Simulation summary

formula	symmetry	case	measured	method	remark	result
ordered Cd0.5Zn0.5Se	P3m1, No. 156	-	-	GGA-PBEsol	-	bulk modulus B 56 GPa
Au3Pb	Pm-3m, No. 221	-	-	vdW-DF	-	bulk modulus B 76 GPa
macedonite (PbTiO3)	-	biaxial ε∥ = -2%, (001) plane	unstrained PbTiO3 (P4mm): volume = 12.66 Å³/atom (90 K, diffraction)	SevenNet-l3i5+D3(BJ) (machine-learned potential)	-	volume per atom 13.4 A^3/atom
B2AsSb	R3m, No. 160	biaxial ε∥ = +4.5%, (11-20) plane	-	GGA-PBEsol	without LO-TO splitting	top zone-centre optical mode 617 cm-1
vacancy-ordered double perovskite Rb2TiCl6	Fm-3m, No. 225	-	-	TPSS	doubtful	hole conductivity effective mass (directional harmonic mean) 1.637 m0
ZnSiN2	P3m1, No. 156	-	-	PET-OMAD-S (machine-learned potential)	without LO-TO splitting	top zone-centre optical mode 997 cm-1
Cs3KBr4	Pm-3m	-	-	GGA-PBEsol	-	volume per atom 44.5 A^3/atom
c-BN	-	-	density = 3480 kg/m³ (cubic (β)), a = 3.615 Å (zinc blende, high-pressure form)	GGA-PBEsol	-	calculated density 3.511 g/cc; mean NN distance 1.562 Å; lattice parameter a 3.607 Å; average distance from the N site to its 4 nearest neighbors 1.562 Å